crystal; symmetry; system; theory; remark; result; experimental value
K2ClBr; R-3m; (10-10) surface, 7.6 Å film; LDA; -; "mean nearest-neighbour distance 2.942 angstrom; extent of the slab's atomic coordinates along the surface normal 7.570 angstrom; minimum interatomic distance 2.827 angstrom"; -
A-lanthanum oxide; -; nitrogen replacing oxygen (N_O) (6-fold site), +1.5% biaxial strain in the (0001) plane, 1/18 doping; HSE06; doubtful; calculated widest band gap in the vicinity of the Fermi level 2.070 eV; undoped La2O3 (P-3m1): band gap 6.0 eV (indirect, approximate)
P; -; Ge substituting for P in a sheet, 1 in 32; HSE06@PBE; -; "calculated gap between the highest occupied and lowest unoccupied levels 1.093 eV; net μ_spin per cell 1 μ_B; largest on-site spin moment 0.123 μ_B"; -
AuAg; R-3m, #166; (11-20) surface, film 7.3 angstroms in thickness; PBE+rVV10L; -; work function φ 4.63 eV; -
ordered AlSe0.5S0.5; Pmn21, #31; (100) surface, film 3.7 angstroms in thickness; HSE06@PBE; -; calculated direct band gap 3.100 eV; -
GeSi2N4; P21/m, #11; -; SevenNet-0 (machine-learned potential); -; atomic volume 11.3 Å³ per atom; -
ordered ZnSe0.75S0.25; P-43m, #215; -; GGA-PBEsol; -; static εr 10.0; -
Hf8Al3Ge; P422; Zn substituting for Al (site 2 of 3), 1 in 6; GGA-PBEsol; -; density of states N(E) averaged over approximately EF ± 0.4 eV 0.890 states/eV per atom; -
CaCdGeP2; P63mc, #186; -; PBE0+D3(BJ)-ATM; -; calculated direct band gap 1.195 eV; -
MnWCoNi; Fmmm, #69; -; LDA; -; atomic volume 11.3 Å³ per atom; -
ZrTiNbN3; Imm2, #44; (010) surface, film 4.4 angstroms in thickness; GGA-PBEsol; -; density of states N(E) averaged over approximately EF ± 0.2 eV 0.490 states/eV per atom; -
ordered Ga0.5Al0.5P; P-4m2, #115; -; PW91; -; me* 0.33 mₑ; -
ordered Mg0.5Zn0.5O; P4/mmm, #123; (110) surface, film 10.5 angstroms in thickness; HSE06@PBE; -; calculated direct band gap 4.535 eV; Mg0.5Zn0.5O (alloy, P63mc): band gap 4.5 eV (film)
ordered Sn0.5Si4.5C; P3, #143; -; GGA-PBE; -; "volumetric mass density 3.139 g/cm3; mean nearest-neighbour distance 2.017 angstrom; lattice parameter a 6.322 angstrom; cell parameter along the c axis 6.044 angstrom; avg. distance from Sn to its 4 NNs 2.496 angstrom; avg. distance from C to its 4 NNs 1.961 angstrom"; -
NaAg3Sb4Se7S; R3m; -; BLYP; -; calculated band-gap energy 0.00 eV; -
Na4H3F; P4/mmm, #123; (110) surface, film 9.5 angstroms in thickness; GGA-PBEsol; -; calculated band-gap energy 3.40 eV; -
B3PAsSb; P3m1, #156; -; LDA; -; atomic volume 14.1 Å³ per atom; -
diniobium carbide; -; film with its surfaces parallel to the (100) planes, ≈11 Å thick, Nb → Zr substitution at the outermost Nb sites; GGA-PBEsol; -; "mean nearest-neighbour distance 2.156 angstrom; thickness between the outermost atoms 9.793 angstrom; minimum distance d_min from a substitution site to any atom in the rest of the slab 2.158 angstrom"; -
TaWSi2C4; P3m1, #156; neutral copper in an interstitial position (Cu_i), supercell size: 32 atoms; GGA-PBEsol; -; density of states N(E) averaged over approximately EF ± 0.4 eV 0.329 states/eV per atom; -
ruthenium disulfide; Pnnm, #58; (100) surface, film 6.8 angstroms in thickness; GGA-PBEsol; -; calculated band-gap energy 0.00 eV; bulk RuS2 (laurite, Pa-3): band gap 1.4 eV (approximate value)
RbCuTe; P4/nmm, #129; (100) surface, film 11.8 angstroms in thickness; r²SCAN; -; electron affinity (EA) 1.94 eV; -
ZnSnCTe; R3m, #160; (11-20) surface, film 7.6 angstroms in thickness; PBE+D3; doubtful: it includes the strain energy of another functional's geometry; surface energy 0.71 J m-2; -
ordered AlW0.5Mo1.5; P2/m, #10; -; GGA-PBEsol; doubtful: the cell and its end members may not have kept one structure; formation energy referenced to the P2/m phases of WMo and AlMo 11.12 meV atom⁻¹; -
Na6ZnGe2; C2/m, #12; (010) surface, film 5.2 angstroms in thickness; GGA-PBEsol; -; density of states N(E) averaged over approximately EF ± 0.2 eV 0.272 states/eV per atom; -
tungsten trisulfide; P4/ncc, #130; atomically thin sheet, 2L; HSE06; -; calculated band-gap energy 1.63 eV; -
α-molybdenum trichloride; -; -; rVV10; -; largest on-site spin moment 1.260 μ_B; -
Al6P2As3Sb; Cm, #8; (010) surface, film 18.2 angstroms in thickness; GGA-PBEsol; -; calculated band-gap energy 1.27 eV; -
Ba3P4; Cc, #9; neutral vacant barium site (Va_Ba) (site 2 of 2), P-rich environment, 28 atoms per supercell; MACE-MPA-0 (machine-learned potential); -; E_f 0.69 eV; -
HfSiC2; R3m, #160; neutral hafnium on the silicon site (Hf_Si), 28-atom supercell, +2.25% in-plane biaxial strain, (0001)-oriented in the ordered crystal's frame, pure-element reservoirs; GGA-PBE; -; E_f -1.03 eV; -
L12 Fe3Ga; Pm-3m; -; GGA-PBEsol; -; atomic volume 11.8 Å³ per atom; volume 12.45 Å³/atom (diffraction)
HfNiGe2; Pmn21, #31; (100) surface, film 7.8 angstroms in thickness; GGA-PBEsol; -; surface energy 1.45 J m-2; -
MoSeTe; P-6m2, #187; phosphorus replacing selenium (P_Se), 12.5% P-doped, under -2.4% (0001) epitaxial strain; LDA; -; "calculated widest band gap in the vicinity of the Fermi level 0.390 eV; calculated gap between the highest occupied and lowest unoccupied levels 0.000 eV"; -